Calculated properties

| compound | symmetry | functional | remark | result | measured |
|---|---|---|---|---|---|
| tantalum | Im-3m, No. 229 | LAK | - | compression modulus 194 GPa | bulk modulus 200 GPa |
| Ga2SnGeS6 | Fdd2, No. 43 | vdW-DF-cx | - | computed band gap 1.26 eV | - |
| senarmontite (antimony(III) oxide) | - | vdW-DF2 | - | cell volume per atom 20.0 Å³/atom | volume 17.34 Å³/atom (diffraction) |
| KV2O4(IO3)3 | Ima2 | PBE+D3 | - | lattice constant a 13.848 angstrom; b lattice parameter 10.309 angstrom; unit cell dimension c 7.962 angstrom | a = 14.136, b = 10.201, c = 8.064 Å (293 K, diffraction, on the paper's own axes) |
| PrAlO3 | R-3c | rev-vdW-DF2 | 4f levels left out | computed band gap 4.09 eV | - |
| sodium metasilicate | Cmc2_1, No. 36 | HSE06 hybrid DFT | - | lattice constant a 10.530 angstrom; b lattice parameter 6.089 angstrom; unit cell dimension c 4.819 angstrom | a = 10.43, b = 6.02, c = 4.81 Å (diffraction, on the paper's own axes) |
| MnV2O4 | Fd-3m, No. 227 | DFT (PBE) | - | modulus of elasticity in shear (isotropic) 32.5 GPa; E (polycrystalline average) 91.7 GPa; Poisson's ratio (polycrystalline average) 0.410; C11 200 GPa; C12 154 GPa; C13 154 GPa | - |
| monoclinic perovskite bismuth manganite | C2/c, No. 15 | rVV10 | - | spin magnetic moment μ_S on the manganese atom 3.44 Bohr magnetons | BiMnO3 (monoclinic perovskite, C2): ordered moment 3.2 μB (for Mn, 20 K, neutron powder diffraction) |
| cubic aluminum arsenide | - | DFT-LDA | - | lattice constant a 5.629 angstrom | a = 5.661 Å (zincblende, 298 K) |
| Rh2Si | Pnma | LAK | - | cell volume per atom 13.7 Å³/atom | - |
| Na2Ti2Sb2O | I4/mmm, No. 139 | RPBE | in its own antiferromagnetic order | magnetic moment 0.00 μB/atom | - |
| inverse spinel copper ferrite | Imma, No. 74 | HSE06 hybrid DFT | - | static dielectric constant ε_0 15.4 | CuFe2O4 (phase not stated): static permittivity 9.29 (298 K, at 6.6 cm wavelength, quenched from 1000 °C) |
| copper diphosphide | P2_1/c, No. 14 | MS2 | - | computed band gap 1.02 eV | band gap 1.51 eV (optical absorption edge at room temperature) |
| cubic BTO | - | r2SCAN meta-GGA | - | compression modulus 180 GPa | bulk modulus 200 GPa (cubic perovskite) |
| Cs2AgInCl6 double perovskite | Fm-3m | vdW-DF2 | - | enthalpy of formation -1.65 eV atom⁻¹ | - |
| permingeatite (Cu3SbSe4) | - | rev-vdW-DF2 | - | C33 76.9 GPa; C44 26.6 GPa; C66 24.2 GPa | - |